First-principles data

formula & space group & method & volume [Å³ per atom] & observed \\
\hline
fluorite-type SnO2 & No. 225 & PBEsol & 11.0 & SnO2 (P42/mnm): volume = 11.91 Å³/atom (diffraction) \\